## InGaS2Te [Imm2], (010) surface, 7.5 Å film
PBEsol results
specific surface energy: 0.33 J/m^2

## KCoMnAs2 [I-4m2], (100) surface, 7.6 Å film
LDA results
E_vac − E_F: 3.98 eV

## CdCu2 [I4/mmm], (110) surface, 10.9 Å film
PBE results
specific surface energy: 0.97 J/m^2

## Mg2AgZn [Fm-3m, cubic]
PBE results
volume per atom: 18.3 Å3/atom

## fcc Ir [Fm-3m, cubic]
LDA results
B_0: 381 GPa
measured: bulk modulus 339 GPa (fcc, high-pressure powder XRD)

## TiW2ReS8 [Pmm2]
PBE results
remark: doubtful: it includes the strain energy of another functional's geometry
formation energy per atom: -0.76 eV atom⁻¹

## CuPt-ordered Ga2PAs [R3m], (11-20) surface, 6.0 Å film
PBE+D3(BJ) results
calculated smallest valence-to-conduction band gap at the same k-point: 0.674 eV
measured: GaP0.5As0.5 (alloy, F-43m): smallest direct gap 2.04 eV (polycrystal, 1e+17 carriers per cm³, 300 K, electroreflectance)

## ScAlO3 [R-3, rhombohedral], (11-20) surface, 5.0 Å thick
LDA results
electron affinity: 2.92 eV